First-principles data

Sr₂Co₂O₅ (space group Amm2) by HSE06 hybrid DFT → mean atomic volume 13.2 Å³ per atom [experiment: Sr2Co2O5 (Ima2): volume 13.36 Å³/atom (diffraction)]
LaBC₅ (space group I4₁md) by r2SCAN meta-GGA → B_0 216 GPa